First-principles data

SevenNet-0+D3(BJ) (machine-learned potential) run on cubic sodium tantalate in Pm3̄m, +3% uniaxial strain along [001] finished: frequency of the lowest Γ-point optical mode (negative values denote imaginary frequencies) = -190.3 cm^-1
PET-OMat-S (machine-learned potential) run on ordered W₀.₇₅Mo₀.₂₅Si₂ in C2/m, +1.5% biaxial strain in the (010) plane finished: strain energy = 9.625 meV atom⁻¹, mean biaxial stress (tension positive) = 7.268 GPa
SevenNet-0 (machine-learned potential) run on InCu₃O₂ in Pmma finished: VRH shear modulus G = 13.04 GPa, E_Hill = 36.97 GPa, Poisson's ratio (Hill) = 0.417, vL (polycrystal) = 3.830 km/s, transverse sound velocity vt of the polycrystalline aggregate = 1.442 km/s, θD from the mean sound velocity = 198.0 K
GW (G0W0 from PBE) run on LaAgZnAs₂ in P3m1, +5.4% shear strain between [1-100] and [0001] finished: calculated band-gap energy = 0.42 eV
LAK run on Sn₂ScTaO₆ in Fm3̄m, at 20 GPa finished: hole eff. mass (directional harmonic avg.) = 0.404 m₀
DFT (PBEsol) run on MnFeBr₄, 2D sheet, +4% uniaxial strain in its plane, at right angles to a shortest lattice vector finished: unit-cell parameter a = 3.679 Å, b lattice parameter = 6.736 Å, mean nearest-neighbor separation = 2.611 Å, vertical distance between the top and bottom atoms = 2.948 Å, d_min(Br–first shell) = 2.587 Å, d_max from Br to its first coordination shell = 2.706 Å
DFT (PBE) run on InGaO₃ in R32, -2.4% biaxial strain in the (0001) plane finished: mean biaxial stress (tension positive) = -8.918 GPa
revPBE run on lithium manganese(III) oxide (LiMnO₂) in P2/c, at 6 GPa finished: maximum atom-resolved spin moment = 3.378 μ_B; vs measured: LiMnO2 (Pmmn) at ambient pressure: ordered moment 3.69 μB (for Mn, 11 K, neutron powder diffraction)
DFT (LDA) run on Be3Ga in P-6m2 finished: density of states within about 0.2 eV of the Fermi energy = 0.187 states/eV per atom
DFT (PBEsol) run on TiSiC₂ in P6₃mc, -3% biaxial strain in the (0001) plane finished: out-of-plane strain ε⊥ for the (0001) orientation = 2.871 %
MACE-MPA-0 (machine-learned potential) run on LaYTi₂O₆ in P4/mmm finished: bulk elastic modulus = 210 GPa
revTPSS run on SrCaAl4Si4 in P2/m, -3% biaxial strain in the (001) plane finished: calculated band-gap energy = 0.00 eV
DFT (PBE) run on BaCaHf2O6 in P4/mmm (remark: doubtful) finished: formation enthalpy = -3.32 eV per atom
GW (G0W0 from PBE) run on titanium orthosilicate (TiSiO₄) in P6̄m2, +3% uniaxial strain along [1-100] finished: calculated direct band gap = 7.158 eV
PET-OMat-S (machine-learned potential) run on TiPt₃Al₂ in P3̄m1 finished: C44 = 33.40 GPa
SevenNet-0 (machine-learned potential) run on Mg₂HgSeTe₂ in P3m1 (remark: without LO-TO splitting) finished: maximum zone-center phonon frequency (no LO-TO splitting) = 253 cm^-1
DFT (LDA) run on ScSb₃SeTe₅, 2D sheet finished: calculated band-gap energy = 0.63 eV
SevenNet-0 (machine-learned potential) run on BaLaMn2Sb4 in I4mm finished: frequency of the lowest Γ-point optical mode (negative values denote imaginary frequencies) = -36.59 cm^-1
DFT (PBE) run on MnPtTe₂ in P3̄m1, +0.75% uniaxial strain along [11-20] finished: density of states within about 0.4 eV of the Fermi energy = 0.648 states/eV per atom, maximum atom-resolved spin moment = 3.598 μ_B, strain energy = -0.037 meV atom⁻¹, σ_uniaxial (tensile > 0) = 0.134 GPa
PET-OMAD-S (machine-learned potential) run on thiospinel CuIr2S4 in Fd-3m, -4.5% biaxial strain in the (001) plane finished: strain energy = 43.42 meV atom⁻¹, mean biaxial stress (tension positive) = -9.670 GPa
DFT (PBE) run on Pt2Ir2SiGe3 in Pm finished: ρ_calc = 13.28 g/cm3, mean nearest-neighbor separation = 2.472 Å, unit-cell parameter a = 5.560 Å, b lattice parameter = 3.678 Å, cell parameter along the c axis = 6.240 Å, lattice angle β of the conventional cell = 90.17 degrees
DFT (r2SCAN) run on Ni in Fm-3m finished: density of states within about 0.2 eV of the Fermi energy = 1.285 states/eV per atom, Fermi velocity averaged over the Fermi surface = 3.426 10⁵ m/s, spin polarisation of the electronic states near the Fermi level = -77.56 %, maximum atom-resolved spin moment = 0.721 μ_B; vs measured: ordered moment 0.6 μB (fcc, for Ni, 0 K, neutron diffraction)
DFT (PBE) run on KRuMnAs₂ in I4̄m2 finished: density of states within about 0.2 eV of the Fermi energy = 0.473 states/eV per atom, spin polarisation of the electronic states near the Fermi level = -48.23 %, maximum atom-resolved spin moment = 2.612 μ_B
DFT (PBEsol) run on AuTe₂I in Pmma, +3% biaxial strain in the (010) plane, other dimensions held (remark: doubtful) finished: density of states within about 0.2 eV of the Fermi energy = 0.120 states/eV per atom
MACE-MPA-0 (machine-learned potential) run on ordered Ge₀.₂₅Si₀.₇₅ in R3m, +1.2% biaxial strain in the (0001) plane finished: average volume per atom = 21.5 Å^3/atom
PBE+D3(BJ) run on 1T-vanadium disulfide in P3̄m1, on the lattice of PtS2 finished: mean nearest-neighbor separation = 2.406 Å, mean distance d_avg of the 6 nearest atoms from the V site = 2.406 Å
rev-vdW-DF2 run on ordered GeS₀.₇₅Se₀.₂₅Te in P3m1 finished: formation enthalpy = -0.07 eV per atom
GW (G0W0 from PBE) run on sodium niobate (NaNbO₃) in Amm2 finished: calculated direct band gap = 4.362 eV; vs measured: NaNbO3 (Pbcm): smallest direct gap 4.45 eV (295 K, spectroscopic ellipsometry)
DFT (PBEsol) run on ScTaC₂ in P6₃/mmc, on the lattice of ScTaN2 finished: mean nearest-neighbor separation = 2.181 Å, mean distance d_avg of the 6 nearest atoms from the C site = 2.194 Å
optB86b-vdW run on ordered MoSe₁.₂₅Te₀.₇₅ in P3m1 (remark: doubtful: it includes the strain energy of another functional's geometry) finished: formation enthalpy = -0.49 eV per atom
DFT (PBEsol) run on ordered Ta₀.₂₅Nb₀.₇₅P in C2, +3% biaxial strain in the (001) plane finished: average volume per atom = 16.3 Å^3/atom
DFT (r2SCAN) run on ordered CuIn₀.₇₅Al₀.₂₅O₂ in P2/m, +0.5% uniaxial strain along [001] finished: unit-cell parameter a = 5.553 Å, b lattice parameter = 3.178 Å, cell parameter along the c axis = 11.73 Å, ρ_calc = 6.122 g/cm3, mean nearest-neighbor separation = 1.910 Å, d_min(Cu–first shell) = 1.842 Å